Task: estimate the DFT (PBE) result for Al2NP (space group #156).
Answer: isotropic shear modulus μ (Hill approximation) 58.00 GPa, E_VRH 148.2 GPa, elastic stiffness coefficient c11 182.7 GPa, elastic stiffness coefficient c12 73.05 GPa, elastic stiffness coefficient c13 62.46 GPa and elastic stiffness coefficient c33 243.5 GPa

Q: What does DFT (PBEsol) give for LiBeAs (lithium beryllium arsenide) (space group #129) (remark: without LO-TO splitting)?
A: The highest phonon wavenumber at q = 0 (without LO–TO splitting) is 564 1/cm.

Task: estimate the PET-OMAD-S (machine-learned potential) result for Ti (space group P6/mmm).
Answer: isotropic shear modulus μ (Hill approximation) 51.67 GPa, E_VRH 132.6 GPa, energy relative to hcp -19.96 meV atom⁻¹, VRH Poisson's ratio 0.283, longitudinal sound speed in the polycrystalline material 5.947 km/s and shear sound speed (polycrystalline) 3.270 km/s
Measurements on Ti (P6/mmm) find a shear modulus of 60 GPa (polycrystal, resonant ultrasound) and a Young's modulus of 152 GPa (polycrystal, resonant ultrasound). Measurements on Ti (P63/mmc) find a Poisson's ratio of 0.321 (isotropic), a longitudinal speed of sound of 6.07 km/s (polycrystal, 295 K) and a transverse speed of sound of 3.19 km/s (polycrystal).

Task: estimate the PET-OMAD-S (machine-learned potential) result for ordered Ta0.5Nb0.5C (space group #123).
Answer: bulk modulus B_0 290 GPa

Task: estimate the DFT (PBEsol) result for ordered AlP0.25As0.75 (space group #160) (remark: without LO-TO splitting).
Answer: highest phonon wavenumber at q = 0 (without LO–TO splitting) 431 1/cm

Q: What does DFT (PBE) give for rocksalt tantalum monocarbide (at 6 gigapascals)?
A: The volume is 11.0 Å3/atom.
Measurements on TaC (Fm-3m) at ambient pressure find a volume of 11.04 Å³/atom (diffraction).

Q: What does PET-OMAD-S (machine-learned potential) give for intermetallic ScPd3 (space group #221) (fixed TiPd3 cell) (remark: without LO-TO splitting)?
A: The highest phonon wavenumber at q = 0 (without LO–TO splitting) is 249 1/cm.

Task: estimate the SevenNet-l3i5 (machine-learned potential) result for HfZr2NbN4 (hafnium zirconium niobium nitride) (space group #119).
Answer: lowest ω_opt(Γ) (< 0 if imaginary) 106.7 1/cm